First-principles data

HSE12s run on Na2RaSiS4 in I-42m finished: computed band gap = 4.08 eV
DFT (PBEsol) run on (010)-oriented PtCoLa2Ge4 surface in Amm2, 4.3 Å thick film finished: γ_surf = 1.26 J/m²
r2SCAN meta-GGA run on AgMo7 in C2/m, substitutional Li impurity at the Ag site, substituted fraction x = 1/4 finished: lattice constant a = 5.458 angstrom, lattice constant b = 8.894 angstrom, cell parameter along the c axis = 5.469 angstrom, average distance from the dopant site to its 14 nearest neighbors = 2.883 angstrom, change in average atomic volume = -0.837 %
DFT-LDA run on Nb6Mg3O11 in P-3m1 finished: computed energy separation between the highest filled and lowest empty states = 0.130 eV
sX-LDA run on rock-salt TiC in Fm-3m finished: computed band gap = 0.00 eV
rVV10 run on ZrSn2F8 in C2/m finished: formation enthalpy = -3.07 eV/atom
HSE06 hybrid DFT run on CsAlH2 in Cmcm, (100) surface, 5.9 Å film finished: γ_surf = 0.26 J/m²
SevenNet-l3i5 (machine-learned potential) run on (11-20)-oriented PtTlAsO6 surface in P312, 7.6 Å thick film finished: γ_surf = 1.00 J/m²
OFR2 run on RuCoCuAl in F-43m finished: average DOS within approximately ±0.4 eV of the Fermi level = 1.085 states/eV per atom, spin polarization ratio near the Fermi energy = -39.75 %, highest spin moment of any atom = 1.092 Bohr magnetons
DFT (PBEsol) run on V3SiC in Pnma finished: elastic Debye temperature θ_D = 730.7 K
SevenNet-l3i5 (machine-learned potential) run on GeBi4Te7 in P-3m1, substitutional S impurity at the Te site (site 2 of 4), substituted fraction x = 1/21 (remark: doubtful: it includes the strain energy of another functional's geometry) finished: substitutional energy = -0.01 eV
r²SCAN+rVV10 run on ZrIrGa2 in Cmcm, (110) surface, 7.7 Å film finished: work function Φ = 3.51 eV
r2SCAN meta-GGA run on SnV6Ge in Pm-3, substitutional Zn impurity at the Ge site, substituted fraction x = 1/4 finished: lattice constant a = 4.842 angstrom, average distance from the dopant site to its 12 nearest neighbors = 2.721 angstrom, change in average atomic volume = 0.227 %
DFT-LDA run on TiNbAl2 in I-4m2 finished: average DOS within approximately ±0.4 eV of the Fermi level = 0.671 states/eV per atom
DFT (PBEsol) run on Al3Mo4 in I4/mmm, substitutional Mn impurity at the Mo site (next to 6 Al and 8 Mo), substituted fraction x = 1/20 finished: average DOS within approximately ±0.4 eV of the Fermi level = 0.553 states/eV per atom
r2SCAN meta-GGA run on Pt4CoFe5 in Pmmm, substitutional Pd impurity at the Co site, substituted fraction x = 1/4 finished: average DOS within approximately ±0.4 eV of the Fermi level = 0.652 states/eV per atom, spin polarization ratio near the Fermi energy = -62.07 %, total spin moment per cell = 75.02 Bohr magnetons, highest spin moment of any atom = 3.310 Bohr magnetons
rVV10 run on (001)-oriented CoIr surface in I41/amd, 9.3 Å thick film (remark: doubtful) finished: magnetic moment per atom = 0.24 μB per atom
N12 run on W3Ta2S8Se2 in P1, substitutional Sb impurity at the Ta site (site 2 of 2), substituted fraction x = 1/4 (remark: doubtful: the average over energy may be far from the value at the Fermi level itself, and can even change the other way) finished: average DOS within approximately ±0.4 eV of the Fermi level = 0.271 states/eV per atom
DFT (PBEsol) run on Mg5Ag5Zn2 in C2/m, neutral Mg vacancy (site 2 of 3), 36-atom cell, from the pure elements finished: E_f = 1.11 eV
DFT (PBEsol) run on InCuRhNb in F-43m, substitutional Hf impurity at the Nb site, substituted fraction x = 1/8 finished: substitutional energy = -0.85 eV
MS1 run on Ba3As2S8 in P-3m1 finished: volume per atom = 27.8 Å^3/atom
HSE06 hybrid DFT run on (100)-oriented InRh3 surface in I4/mmm, 3.9 Å thick film (remark: doubtful: it includes the strain energy of another functional's geometry) finished: γ_surf = 1.91 J/m²
DFT-LDA run on wurtzite BP in P63mc, (10-10) surface, 8.3 Å film finished: computed smallest direct gap = 1.714 eV [experimental value: BP (F-43m): smallest direct gap = 4.25 eV (film, photo- and electroreflectance)]
DFT (PBEsol) run on Cs2AuMnBr6 in I4/mmm, neutral Cs interstitial, 30-atom cell finished: total spin moment per cell = 13 Bohr magnetons, highest spin moment of any atom = 3.962 Bohr magnetons
rVV10 run on Pb2MgI6 in C2/m, freestanding sheet, 1L finished: EA = 3.69 eV
HSE06 hybrid DFT run on Ti2V4W3 in P-3m1, (10-10) surface, 11.3 Å film finished: computed band gap = 0.00 eV
r2SCAN meta-GGA run on caesium hexafluoroplatinate(IV) (Cs2PtF6) in Fm-3m, (110) surface plane, 9.5 Å thick film finished: mean nearest-neighbor separation = 2.208 angstrom, geometric slab thickness excluding atomic radii = 8.920 angstrom, minimum interatomic distance = 1.948 angstrom
r²SCAN+D3(BJ)-ATM run on (010)-oriented CdMgSeTe surface in Cc, 13.2 Å thick film finished: γ_surf = 0.45 J/m²
HISS run on BiCoRbCl6 in P312 finished: magnetic moment per atom = 0.33 μB per atom
HSE06 hybrid DFT run on CsFeS2O8 in P-3, neutral S vacancy, 36-atom cell (remark: not the ground state) finished: average displacement of first-nearest-neighbor atoms away from the defect site = -0.229 angstrom, maximum host-atom displacement = 1.419 angstrom
r2SCAN meta-GGA run on (110)-oriented high-pressure orthorhombic iron tetraphosphide surface, 8.9 Å thick film finished: γ_surf = 1.32 J/m²
r2SCAN meta-GGA run on Sc4Rh3Cu in P4/mmm, neutral Cu vacancy, 32-atom cell finished: average DOS within approximately ±0.4 eV of the Fermi level = 0.495 states/eV per atom